| compound | symmetry | case | theory | volume [Å³ per atom] | expt. |
|---|---|---|---|---|---|
| CsS2SnTe | P1, No. 1 | - | optB88-vdW | 36 | - |
| NbVN2 | Pmm2 | 3 + 3 superlattice | PBEsol | 10 | - |
| In4P3Sb | Pmm2, No. 25 | - | HSE06 | 28 | - |
| GeLiRhZr | F-43m, No. 216 | - | MS2 | 15 | - |
| Cd3Hg2STe4 | R3m, No. 160 | - | PET-OMAD-S+D3(BJ) (machine-learned potential) | 31 | - |
| Al4CdP4S | R3m, No. 160 | - | HSE06 | 21 | - |
| yttrium orthoniobate | P2/c, No. 13 | - | r2SCAN | 12 | YNbO4 (C2/c): volume = 12.22 Å³/atom (diffraction) |
| SrCaAu2Ga2 | P-3m1 | - | r2SCAN+SOC | 23 | - |
| zircon-type lutetium vanadate | I4_1/amd, No. 141 | - | r2SCAN | 13 | volume = 12.80 Å³/atom (298 K, diffraction) |
| AgPtRuTi | Pmmm, No. 47 | - | MACE-MPA-0 (machine-learned potential) | 15 | - |
| TaV4 | R-3m, No. 166 | - | vdW-DF-cx | 14 | - |
| LuS4Sc2 | C2/m, No. 12 | - | PET-OMat-S (machine-learned potential) | 21 | - |
| BiSbSeTe2 | P2/m, No. 10 | -0.75% uniaxial strain along [010] | HSE06+D3(BJ) | 30 | - |
| AcF6In | R-3m, No. 166 | at 8 GPa | CHGNet 0.3.0 (machine-learned potential) | 13 | - |
| AlInP2 | Pmm2, No. 25 | - | r2SCAN | 23 | - |
| AgMo5RuTi | Pmm2, No. 25 | - | PET-MAD-S 1.6 (machine-learned potential) | 15 | - |